Computed values

Within GGA-PBE, WO3 in Pm-3m (remark: without LO-TO splitting) is found to have a highest optical phonon frequency at Γ of 557 1/cm. Within GGA-PBEsol, InGaScAlO<sub>6</sub> in R3 (uniaxial strain ∥ [0001]: -0.5%) is found to have an electron band mass of 0.35 m₀. Within GGA-PBE, MgPbZn<sub>2</sub>Te<sub>4</sub> in P-4m2 (fixed MgCdZn<sub>2</sub>Te<sub>4</sub> cell) is found to have a theoretical E<sub>g</sub> (direct) of 1.348 eV. Within GGA-PBEsol, ScTaO<sub>4</sub> in Cmmm (-3% biaxial strain parallel to (100)) (remark: without LO-TO splitting) is found to have a highest optical phonon frequency at Γ of 856 1/cm. Within GGA-PBEsol, B<sub>3</sub>AsSb<sub>2</sub> in I-4m2 is found to have an electron band mass of 0.31 m₀. ordered Ge<sub>0.2</sub>Si<sub>0.8</sub>C in P3m1 (-0.5% biaxial strain parallel to (0001)) was studied in GFN1-xTB (tight binding), where its electron band mass equals 0.53 m₀. Sc<sub>3</sub>AlO<sub>6</sub> in R3 (fixed In<sub>3</sub>AlO<sub>6</sub> cell) was studied in GGA-PBE, where its theoretical band gap equals 4.0 eV. Within GGA-PBE, NaLaRu2O6 in I-42m (+0.8% biaxial strain in the (001) plane) is found to have a unit cell dimension a of 5.516 Å, a cell parameter along the c axis of 7.934 Å, a D<sub>calc</sub> of 6.328 g cm⁻³, an average nearest-neighbor distance ⟨d<sub>NN</sub>⟩ of 2.091 Å, a shortest center-to-vertex distance in the O coordination polyhedron of 1.984 Å and a distance from oxygen to the furthest atom in its first coordination sphere of 2.002 Å. CuZn in R-3m was studied in GGA-PBEsol, where its unit cell dimension a equals 2.629 Å, its cell parameter along the c axis equals 12.45 Å, its D<sub>calc</sub> equals 8.617 g cm⁻³ and its average nearest-neighbor distance ⟨d<sub>NN</sub>⟩ equals 2.571 Å. Measurements on CuZn (zhanghengite, Pm-3m) find a density of 8.32 g/cm³ (calculated from X-ray cell). ordered Sc<sub>0.875</sub>In<sub>0.125</sub>N in P2/m (-1.5% biaxial strain parallel to (001)) was studied in PET-OMat-S+D3(BJ) (machine-learned potential), where its V/N equals 11 Å³/atom. SiO<sub>2</sub> in C2 (uniaxial strain ∥ [010]: -2%) was studied in MACE-MPA-0+D3(BJ) (machine-learned potential), where its V/N equals 17 Å³/atom. When unstrained SiO2 (P3221) is measured, the volume is 12.56 Å³/atom (298 K, diffraction). Within GGA-PBEsol, ferrotapiolite (FeTa<sub>2</sub>O<sub>6</sub>) (FM) is found to have an E<sub>form</sub> of -2.4 eV/atom. Within GGA-PBE, TiVSi<sub>4</sub> in F222 (+2% biaxial strain parallel to (100)) is found to have a density of states N(E) averaged over approximately E<sub>F</sub> ± 0.2 eV of 0.383 states/eV per atom, a total energy per atom referenced to zero strain of 12.90 meV per atom and an average of the two in-plane principal stresses (tension taken as positive) of 7.007 GPa. Within GGA-PBE, D022 NbPd<sub>3</sub> (+0.8% biaxial strain parallel to (100)) is found to have a V/N of 16 Å³/atom. Measurements on unstrained NbPd3 (I4/mmm) find a volume of 15.01 Å³/atom (diffraction). Chevrel phase Mo<sub>6</sub>CaS<sub>8</sub> (uniaxial strain ∥ [0001]: +1.6%) was studied in revTPSS (remark: doubtful), where its density of states N(E) averaged over approximately E<sub>F</sub> ± 0.4 eV equals 0.448 states/eV per atom. Within PET-OMat-S (machine-learned potential), Ti<sub>2</sub>CrN<sub>3</sub> in P-3m1 is found to have a Voigt–Reuss–Hill shear modulus of 131.9 GPa, a modulus of elasticity (Hill average) of 333.9 GPa, a single-crystal elastic constant C11 of 433.1 GPa, a single-crystal elastic constant C12 of 149.7 GPa, a single-crystal elastic constant C13 of 155.8 GPa and a single-crystal elastic constant C33 of 355.7 GPa. ordered Sn<sub>0.25</sub>Si<sub>0.75</sub>C in P3m1 (+1.5% biaxial strain parallel to (0001)) was studied in GW (G₀W₀@PBE), where its theoretical band gap equals 1.9 eV. WMoSe4 in P-6m2 was studied in GW (G₀W₀@PBE) (remark: doubtful), where its theoretical E<sub>g</sub> (direct) equals 1.702 eV. When WMoSe4 (alloy, P63/mmc) is measured, the smallest direct gap is 1.56 eV (optical absorption at room temperature). Within DFT-LDA, In<sub>5</sub>AlN<sub>6</sub> in R3 (remark: doubtful: the gap is so narrow that the bands may be inverted) is found to have a hole effective mass m<sub>h</sub>* harmonically averaged over directions of 0.152 m₀. Within GGA-PBE, CdHgZn<sub>2</sub>S<sub>4</sub> in P3m1 is found to have an electron band mass of 0.10 m₀. InCo<sub>7</sub>O<sub>12</sub> in Im-3 was studied in PBE+U, where its unit cell dimension a equals 7.154 Å. Within GGA-PBEsol, GdPd<sub>3</sub> in Pm-3m is found to have a V/N of 17 Å³/atom. Measurements on it find a volume of 16.98 Å³/atom (diffraction). A sheet of Mo3S4Se2 was studied in GGA-PBE (remark: doubtful), where its ionization potential equals 6.0 eV. Within GGA-PBE, Cr3Si-type V<sub>3</sub>As (+1% biaxial strain parallel to (110)) is found to have a lowest q = 0 optical phonon frequency ν<sub>opt</sub> (minus sign if imaginary) of 140.8 1/cm. Within GGA-PBEsol, ordered In<sub>0.5</sub>Ga<sub>0.5</sub>N in P3m1 (+1% biaxial strain parallel to (10-10)) is found to have a V/N of 14 Å³/atom. Within DFT-LDA, an ultrathin sheet of GeBiSbS<sub>4</sub> (ε<sub>yy</sub> = +4%, other strain components zero, y in-plane and ⊥ shortest lattice vector) is found to have a theoretical band gap of 0.0 eV. Within r²SCANh, Ta<sub>3</sub>VO<sub>10</sub> in Pm (-0.75% biaxial strain parallel to (100)) is found to have a theoretical E<sub>g</sub> (direct) of 2.866 eV. Within GGA-PBEsol, SnSi<sub>2</sub>O<sub>6</sub> in C222 (+0.8% biaxial strain parallel to (001)) is found to have a theoretical band gap of 3.3 eV. Within rSCAN, FeTeSe in Pmn2<sub>1</sub> (remark: doubtful) is found to have an electron band mass of 1.39 m₀. Within PBE+D4, wurtzite SiC is found to have a theoretical E<sub>g</sub> (direct) of 4.250 eV. Experimentally, SiC (3C, F-43m) has a smallest direct gap of 6.0 eV (298 K). fluorite-type PtAl<sub>2</sub> in Fm-3m was studied in GGA-PBEsol, where its V/N equals 17 Å³/atom. As measured, PtAl2 (Fm-3m) has a volume of 17.20 Å³/atom (diffraction). Within GGA-PBE, CuPt in P4/mmm (P = 1.5 GPa) is found to have a theoretical band gap of 0.0 eV.